First-principles data

Calculations on 1T-stannic selenide (P-3m1) with PET-MAD-S 1.6+D3(BJ) (machine-learned potential) yield a directionally averaged lattice thermal conductivity κL at 300 K of 5.519 W/m-K, an in-plane (⊥ c) lattice thermal conductivity at 300 K of 7.771 W/m-K, a c-axis κ_lat at 300 K of 1.014 W/m-K and a directionally averaged lattice thermal conductivity at 300 K without isotope scattering of 5.615 W/m-K. In the lab, SnSe2 (P-3m1) shows a thermal conductivity of 6.9 W/(m K) (single crystal, in the basal plane, 300 K, laser flash) and a thermal conductivity of 0.9 W/(m K) (single crystal, along c, 300 K, laser flash). Calculations on 8H-zinc monosulfide (at 6 GPa) with PET-OMAD-S (machine-learned potential) yield a directionally averaged lattice thermal conductivity κL at 300 K of 28.54 W/m-K, an in-plane (⊥ c) lattice thermal conductivity at 300 K of 29.94 W/m-K, a c-axis κ_lat at 300 K of 25.73 W/m-K and a directionally averaged lattice thermal conductivity at 300 K without isotope scattering of 32.35 W/m-K. In the lab, ZnS (cubic, F-43m) at ambient pressure shows a thermal conductivity of 0.27 W/(cm K), or 27 W/(m K) (300 K). In the lab, ZnS (phase not stated) at ambient pressure shows a thermal conductivity of 26 W/(m K) (300 K). In the lab, ZnS (wurtzite, P63mc) at ambient pressure shows a thermal conductivity of 27 W/(m K) (in the basal plane).